DFT results

MACE-MPA-0 (machine-learned potential) run on Ti₃Co₂PdSi₃ in Amm2 finished: volume per atom = 13.6 Å³/atom
r²SCAN run on BaZnCd6 in P4/mmm finished: volume per atom = 25.6 Å³/atom
HSE06+D3 run on Ga₂TeS in P3̄m1, P-3m1 order with 17% unlike pairs finished: volume per atom = 26.3 Å³/atom
rev-vdW-DF2 run on Mo2WVSe5Te3 in Pm, at 6 GPa finished: volume per atom = 20.1 Å³/atom
HSEsol run on In2B2NAs3 in Amm2, at 6 GPa finished: volume per atom = 15.9 Å³/atom
PET-OMat-S (machine-learned potential) run on chalcopyrite-type zinc silicon phosphide finished: volume per atom = 19.3 Å³/atom
rev-vdW-DF2 run on Sn3ZrS4Se4 in P2/m finished: volume per atom = 24.5 Å³/atom
PBEsol run on UPd₂Al₃ in P6/mmm (remark: not the ground state) finished: volume per atom = 17.1 Å³/atom
PBEsol run on BaMgO₂ in P4/nmm finished: volume per atom = 14.8 Å³/atom
BEEF-vdW run on CrFe₂Co in I4̄m2 (remark: doubtful) finished: volume per atom = 11.5 Å³/atom
r²SCAN run on Sc2In3AlN6 in P3m1 finished: volume per atom = 11.5 Å³/atom
PET-OMAD-S (machine-learned potential) run on CoIr₃Ge₂ in P6̄m2 finished: volume per atom = 13.5 Å³/atom
EAM (force field) run on WTa2 in P-1 finished: volume per atom = 17.2 Å³/atom
rev-vdW-DF2 run on Sn4Se3SC4N4F4 in Pm, -1.5% biaxial strain in the (001) plane finished: volume per atom = 20.2 Å³/atom
HSE06 run on Sc2O3 in P63/mmc finished: volume per atom = 12.2 Å³/atom; vs experimental value: Sc2O3 (Ia-3): volume = 11.80 Å³/atom (diffraction)
r2SCAN+D3(BJ)-ATM run on CdSbS₂Cl in C2/m finished: volume per atom = 23.7 Å³/atom; vs experimental value: CdSbS2Cl (Pnma): volume = 23.80 Å³/atom (293 K, diffraction)
r²SCAN run on Ca2Pt2Zn in Immm finished: volume per atom = 20.9 Å³/atom
TM run on La₂ZnPtO₆ in R3̄ finished: volume per atom = 12.5 Å³/atom
rMS-RPBEl run on CoNiCu in P3m1 finished: volume per atom = 11.0 Å³/atom
r2SCAN+D3(BJ) run on NbSn₂Se₂S₄ in C2/m finished: volume per atom = 23.4 Å³/atom
r²SCAN run on AgAuIn2Te4 in I-4 finished: volume per atom = 33.6 Å³/atom
MACE-MPA-0 (machine-learned potential) run on BeO in P42/mnm, -3% uniaxial strain along [100] finished: volume per atom = 7.1 Å³/atom; vs experimental value: unstrained BeO (P42/mnm): volume = 6.97 Å³/atom (diffraction)
EAM (force field) run on Fe2CoPt8 in C2/m finished: volume per atom = 13.8 Å³/atom
GFN1-xTB (tight binding) run on Pb₃CdSe₄ in I4/mmm, I4mm order finished: volume per atom = 25.8 Å³/atom